{"compound": "ferroelectric lithium tantalate", "method": "DFT-LDA", "calculated widest gap near the Fermi level [eV]": 3.708, "calculated gap between filled and empty levels [eV]": 3.708, "experiment": "band gap = 4.6 eV"}
{"compound": "AgBiS2", "space_group": "R-3m", "method": "HSE06@PBE", "calculated band gap [eV]": 1.07, "experiment": "AgBiS2 (alloy, Fm-3m): band gap = 0.79 eV (photothermal deflection spectroscopy)"}
{"compound": "Ru2TaTi(100) surface", "space_group": "Pmma", "system": "6.7 Å thick film", "method": "MACE-MPA-0 (machine-learned potential)", "surface energy [J/m²]": 2.03}
{"compound": "Cd3Br4Cl2", "space_group": "P-1", "system": "ultrathin sheet, 2 layers thick", "method": "PBEsol+D3", "electron affinity [eV]": 4.19}
{"compound": "V5S4", "space_group": "I4/m", "system": "nitrogen-on-sulfur substitution, 1 out of 12", "method": "DFT (PBEsol)", "substitution energy [eV]": 1.03}
{"compound": "Zn2CdMg2O5", "space_group": "R3m", "method": "r2SCAN meta-GGA", "energy of formation [eV per atom]": -2.03}
{"compound": "SnTiSSe3", "space_group": "Pm", "system": "ultrathin sheet, 3 layers thick", "method": "PBE+D3(BJ)", "density of states within about 0.2 eV of the Fermi level [states/eV per atom]": 0.222}
{"compound": "In4La3Ge", "space_group": "I4/mcm", "method": "PET-OMAD-S (machine-learned potential)", "volume [Å³ per atom]": 27.3}
{"compound": "Bi4PO4Cl", "space_group": "C2/m", "method": "HSE06@PBE", "calculated band gap [eV]": 0.99}
{"compound": "CuBS2", "space_group": "I-42d", "system": "beryllium-on-boron substitution, 1 out of 8", "method": "DFT (PBEsol)", "substitution energy [eV]": -0.89}
{"compound": "Al5P2As3", "space_group": "Imm2", "method": "PET-OMat-S (machine-learned potential)", "remark": "without LO-TO splitting", "top optical phonon [cm⁻¹]": 424}
{"compound": "CO2", "system": "(0001) film, about 8 Å thick, with Se for the outermost O", "method": "DFT (PBEsol)", "remark": "doubtful", "electron affinity [eV]": 3.56}
{"compound": "GaInPAs(11-20) surface", "space_group": "P3m1", "system": "4.1 Å thick film", "method": "PW91", "remark": "doubtful: it includes the strain energy of another functional's geometry", "surface energy [J/m²]": 0.47}
{"compound": "PtTiS4", "space_group": "P-3m1", "system": "neutral vacancy on the platinum sublattice, 24-atom host supercell, chemical potentials taken from the elemental phases", "method": "SCAN", "remark": "doubtful: it includes the strain energy of another functional's geometry", "defect formation energy [eV]": 4.61}
{"compound": "Cd2CaAs2(11-20) surface", "space_group": "P-3m1", "system": "8.9 Å thick film", "method": "PW91", "ionization potential [eV]": 4.31}
{"compound": "CdMg(110) surface", "space_group": "Pmma", "system": "8.2 Å thick film", "method": "DFT (PBE)", "calculated band gap [eV]": 0.00}